Computed values

Within vdW-DF, trigonal CdB$_2$I$_8$ (space group P-3m1) is found to have an orientationally averaged effective hole mass (harmonic average) of 1.107 m_e.
tetragonal Sr$_2$HfTiO$_6$ (space group P4/mmm) (uniaxially strained by -0.5% along [100]) was studied in PBEsol (remark: doubtful), where its orientationally averaged effective hole mass (harmonic average) equals 1.220 m_e.
Within PBE, Y2C2N4O (space group C2/c) (+0.5% biaxial strain in the (001) plane) (remark: doubtful) is found to have an orientationally averaged effective hole mass (harmonic average) of 1.661 m_e.
Within PBEsol, monoclinic Cu$_2$Al$_2$Se$_3$Te (space group C2) is found to have an orientationally averaged effective hole mass (harmonic average) of 0.303 m_e.
Within GLLB-SC, a 2D slab of SnPbSSe (under an in-plane biaxial strain of +0.75%) is found to have an orientationally averaged effective hole mass (harmonic average) of 0.225 m_e.
orthorhombic PbHg$_4$S$_5$ (space group Imm2) (ε$_{biax}$ = +2% in the (100) plane) was studied in PBE, where its orientationally averaged effective hole mass (harmonic average) equals 1.610 m_e, its energy difference ΔE with respect to the unstrained lattice equals 4.637 meV/atom and its avg. in-plane stress (+ = tension) equals 1.294 GPa.
rhombohedral Mg$_2$Cd$_4$ZnSe$_7$ (space group R3m) was studied in PBE, where its orientationally averaged effective hole mass (harmonic average) equals 0.351 m_e.
Al2AsSb (space group P-4m2) was studied in PBEsol, where its orientationally averaged effective hole mass (harmonic average) equals 0.188 m_e, its isotropic shear modulus μ (Hill approximation) equals 33.38 GPa, its E$_{VRH}$ equals 84.89 GPa, its elastic stiffness constant C$_{11}$ equals 113.1 GPa and its elastic stiffness constant C$_{12}$ equals 26.37 GPa.
Within PBEsol, Y2Ga2AlN5 (space group R-3m) is found to have an orientationally averaged effective hole mass (harmonic average) of 0.458 m_e.
Al6PAs5 (space group Pm) was studied in rSCAN, where its orientationally averaged effective hole mass (harmonic average) equals 0.279 m_e.
Within PBEsol, monoclinic Sc$_2$TiSiO$_7$ (space group Cm) (uniaxially strained by -0.5% along [100]) (remark: doubtful) is found to have an orientationally averaged effective hole mass (harmonic average) of 4.535 m_e.
rhombohedral bismuth ferrite (space group R3c) was studied in PBE, where its orientationally averaged effective hole mass (harmonic average) equals 3.277 m_e and its maximum local spin moment equals 3.703 μB. Measurements on it find an ordered moment of 3.9 μB (for Fe, give or take 0.2, including the spin that spreads onto neighbouring oxygen, at 5 K, by inelastic neutron scattering, on a single crystal).